{"formula": "GaAl₃N₄", "sg": "R3m", "case": "+1% biaxial strain in the (0001) plane", "xc": "BEEF-vdW", "volume [Å³ per atom]": 11}
{"formula": "InAl₃P₃Sb", "sg": "P3m1", "case": "on the lattice of GaAl3P3Sb", "xc": "DFT-PBEsol", "lowest optical phonon frequency at Γ (imaginary shown as negative) [cm⁻¹]": 39.06}
{"formula": "YAgSe₂", "sg": "P4̄2₁m", "xc": "DFT-PBEsol", "lowest optical phonon frequency at Γ (imaginary shown as negative) [cm⁻¹]": 44.18}
{"formula": "YRh₂NiB", "sg": "P4/mmm", "case": "+2% uniaxial strain along [100], other dimensions held", "xc": "DFT (LDA)", "DOS near EF (about ±0.2 eV) [states/eV per atom]": 0.070}
{"formula": "Au3Cu", "sg": "Pm-3m", "case": "+1% biaxial strain in the (110) plane", "xc": "PET-MAD-S 1.6 (machine-learned potential)", "remark": "without LO-TO splitting", "highest phonon wavenumber at q = 0 (without LO–TO splitting) [cm⁻¹]": 151}
{"formula": "FeMn₃Al₂", "sg": "P4/mmm", "xc": "DFT (r2SCAN)", "density [g/cm³]": 5.657, "average nearest-neighbour interatomic distance [Å]": 2.578, "mean interatomic distance between manganese and its 8 nearest neighbouring atoms [Å]": 2.595}
{"formula": "titanium nitride (TiN)", "case": "-2% biaxial strain in the (111) plane", "xc": "GFN1-xTB (tight binding)", "remark": "without LO-TO splitting", "highest phonon wavenumber at q = 0 (without LO–TO splitting) [cm⁻¹]": 307}
{"formula": "magnesium metasilicate post-perovskite", "xc": "DFT-PBEsol", "remark": "without LO-TO splitting", "highest phonon wavenumber at q = 0 (without LO–TO splitting) [cm⁻¹]": 806, "observed": "MgSiO3 (R-3): highest zone-centre phonon = 802 cm⁻¹ (powder, 293 K, Raman spectroscopy)"}